First-principles data

DFT (PBE) predicts that wurtzite tin carbide (P6₃mc, no. 186) (+1.5% biaxial strain in the (0001) plane) (remark: doubtful) has an orientationally averaged electronic relative permittivity εr,∞ of 10.92. RPBE gives monoclinic CrPS₄ (chromium thiophosphate) (C2/m, no. 12) (-2.25% biaxial strain in the (001) plane, other dimensions held) a maximum local spin moment of 2.627 Bohr magnetons. Experimentally, unstrained CrPS4 (C2/m) has an ordered moment of 2.8 μB (for Cr, 3 K, neutron powder diffraction). DFT (PBEsol) gives α-cobalt sulfate (spins alternating (001) planes) a maximum local spin moment of 2.669 Bohr magnetons. In experiments on CoSO4 (α, Cmcm), the ordered moment is 3.3 μB (for Co, 4.2 K). DFT (PBEsol) gives monoclinic B₄CoFe₂Ni (Pm, no. 6) (-1.5% biaxial strain in the (100) plane) a magnetic moment per atom of 0.13 μ_B/atom. HSE06@PBE predicts that wurtzite gallium phosphide (P6₃mc, no. 186) (-1.5% biaxial strain in the (0001) plane) has a calculated Eg of 2.07 eV. Measurements on GaP (P63mc) find a band gap of 2.19 eV (nanostructure, film, 10 K, photoluminescence excitation). DFT (r2SCAN) predicts that hexagonal AlGaInP₃ (P6₃mc, no. 186) has an enthalpy of formation of -0.51 eV atom⁻¹. PBE+U predicts that orthorhombic BaCsO₃V (Cmce, no. 64) has a lattice constant a of 6.081 Å, a lattice parameter b of 12.08 Å and a c of 13.26 Å. PET-OMat-S (machine-learned potential) gives trigonal ordered In₀.₅Ga₀.₅Sb (P3m1, no. 156) a modulus of rigidity (Hill average) of 20.90 GPa, a Young's modulus (Voigt–Reuss–Hill average) of 53.17 GPa, a C11 of 68.31 GPa, a C12 of 27.70 GPa, a C13 of 19.07 GPa and a C33 of 81.36 GPa. MACE-MPA-0 (machine-learned potential) predicts that trigonal FeMnNi₉Pt (P3m1, no. 156) (-1.6% biaxial strain in the (0001) plane) has an elastic strain energy of 8.526 meV/atom and a mean in-plane stress (negative in compression) of -7.648 GPa. PBE+D3(BJ) predicts that orthorhombic Ti₂W₃ (Fmmm, no. 69) (-1.5% biaxial strain in the (010) plane) has a V/N of 15.4 A^3/atom. DFT (r2SCAN) predicts that hexagonal MoB₂ (molybdenum diboride) (P6₃/mmc, no. 194) (+0.75% uniaxial strain along [1-100]) has a lattice constant a of 3.031 Å, a c of 13.92 Å, a density ρ of 7.082 g/cm^3, an average nearest-neighbor distance of 1.938 Å, a shortest center-to-vertex distance in the Mo coordination polyhedron of 2.217 Å and a longest Mo–X distance (X = first-shell neighbor) of 2.362 Å. Measurements on unstrained MoB2 (phase not stated) find a density of 7.78 g/cm³ (X-ray density from lattice constants). PET-OMat-S (machine-learned potential) predicts that defect chalcopyrite zinc gallium selenide (I-4, no. 82) has a lowest optical-branch frequency at the BZ center (negative for an imaginary mode) of 78.38 cm^-1. DFT (PBE) predicts that rock-salt zirconium nitride (+1.5% biaxial strain in the (001) plane) has a calculated Eg of 0.00 eV. In the lab, unstrained ZrN (Fm-3m) shows a band gap of 0 eV (a metal, no gap). DFT (PBEsol) predicts that CsH2PO3Te (Cm) has a lowest optical-branch frequency at the BZ center (negative for an imaginary mode) of 65.19 cm^-1, an orientationally averaged electronic relative permittivity εr,∞ of 3.314 and an isotropically averaged refractive index n(λ → ∞) of 1.820. PW91 predicts that cubic Li₂Te₄Zn₃ (P-43m, no. 215) has a calculated lowest direct band-gap energy E_dir of 1.434 eV. PET-OMAD-S (machine-learned potential) predicts that orthorhombic ordered W₀.₅Mo₀.₅O₃ (Imma, no. 74) (+3.6% uniaxial strain along [001], other dimensions held) has an elastic strain energy of 5.837 meV/atom and a tension-positive uniaxial stress of 3.116 GPa. SevenNet-0+D3(BJ) (machine-learned potential) predicts that monoclinic CaLa₂O₆Zr (P2₁/c, no. 14) (remark: without LO-TO splitting) has a highest-frequency Γ mode without LO–TO splitting of 654 cm^-1. DFT (r2SCAN) predicts that monoclinic O₆Se₂TiZr₃ (Pm, no. 6) has an enthalpy of formation of -2.98 eV atom⁻¹. DFT (PBEsol) predicts that orthorhombic Co₅Ge₆PtZr (Cmm2, no. 35) has a calculated Eg of 0.00 eV. r²SCAN+rVV10 predicts that hexagonal MoS₂Te₂V (P-6m2, no. 187) (on the lattice of WMoS2Te2) has a magnetic moment per atom of 0.19 μ_B/atom. DFT (PBE) predicts that chalcopyrite CuAlS2 (I-42d) has an electron effective mass of 0.21 m₀. When CuAlS2 (I-42d) is measured, the electron mass is 0.12 m_e (single crystal, exciton reflectivity analysis). RPBE gives Li3Al2 (R-3m) (+3% biaxial strain in the (0001) plane) a V/N of 17.6 A^3/atom. MACE-MPA-0+D3(BJ) (machine-learned potential) predicts that AlScHf2O7 (C2) has an enthalpy of formation of -3.53 eV atom⁻¹. PET-OMat-S (machine-learned potential) gives CsCl-type iron monosilicide a V/N of 10.5 A^3/atom.